1. CuZnSn (F-43m): r2SCAN meta-GGA volume 18 Å³ per atom
2. orthorhombic YCrMoN4 (Imm2): r2SCAN meta-GGA volume 12 Å³ per atom
3. Pt3Zn5Sn2 (P-6m2): r2SCAN meta-GGA volume 17 Å³ per atom
4. triclinic Ag5PO4 (P-1): r²SCAN+rVV10 volume 14 Å³ per atom
5. GeSiH2 (P213): r2SCAN meta-GGA volume 16 Å³ per atom
6. trigonal Ru34AlO2 (P3m1): r2SCAN meta-GGA volume 13 Å³ per atom
7. tetragonal La2MoO6 (I-42m): SCAN volume 16 Å³ per atom [experiment: volume 14.85 Å³/atom (diffraction)]
8. SrVO3F (P-62c): r2SCAN meta-GGA volume 14 Å³ per atom
9. trigonal SrGe2: r²SCAN+rVV10 volume 25 Å³ per atom [experiment: volume 25.11 Å³/atom (diffraction)]
10. La3AgO5 (P3m1): r2SCAN meta-GGA volume 18 Å³ per atom
11. cubic VRe (Pm-3m): r2SCAN meta-GGA volume 14 Å³ per atom
12. trigonal WRe3C2 (P-3m1): r2SCAN meta-GGA volume 12 Å³ per atom
13. monoclinic MgRu3Sb3 (P21/c): r²SCAN+rVV10 volume 19 Å³ per atom
14. trigonal YZn3GaBi4 (P3m1): r²SCAN+rVV10 volume 29 Å³ per atom
15. monoclinic ScB3S6 (P21/c): r²SCAN+rVV10 volume 19 Å³ per atom
16. monoclinic Mo3O8 (P2/c): r²SCAN+U volume 18 Å³ per atom
17. trigonal InIrO (P-3): r2SCAN meta-GGA volume 14 Å³ per atom
18. tetragonal Cu3Mn3O8 (P43212): r²SCAN+rVV10 volume 10 Å³ per atom
19. V2MoO6 (P42/mnm): r²SCANh volume 10 Å³ per atom
20. monoclinic In2Sn2S5 (C2/m): r²SCAN+rVV10 volume 23 Å³ per atom
21. Bi3GaTe6 (P-3m1): r²SCAN+rVV10 volume 32 Å³ per atom
22. orthorhombic Sr3ZnPb2Sn (Imm2): r2SCAN meta-GGA volume 33 Å³ per atom
23. trigonal CuRh2O3 (P3m1): r²SCAN+U volume 12 Å³ per atom
24. tetragonal Mn2Au3Sb3 (P4/mmm): r²SCAN+rVV10 volume 21 Å³ per atom
25. HfZnP (P21/m): r²SCAN+rVV10 volume 17 Å³ per atom
26. SrFe4C3 (P4/mmm): DFT (PBEsol) volume 11 Å³ per atom
27. tetragonal NiMnTi2N4 (P4/mmm): r2SCAN meta-GGA volume 9 Å³ per atom
28. tetragonal Mn2IrPd2Zn (P4/mmm): r2SCAN meta-GGA volume 14 Å³ per atom
29. triclinic Pd13S2 (P-1): r2SCAN meta-GGA volume 15 Å³ per atom
30. monoclinic Co2Sb2O5 (P21/c): r²SCAN+U+rVV10 volume 13 Å³ per atom
31. W3SiN5 (P-3): r2SCAN meta-GGA volume 10 Å³ per atom
32. tetragonal CeTiGe2 (I41/amd): r2SCAN meta-GGA volume 21 Å³ per atom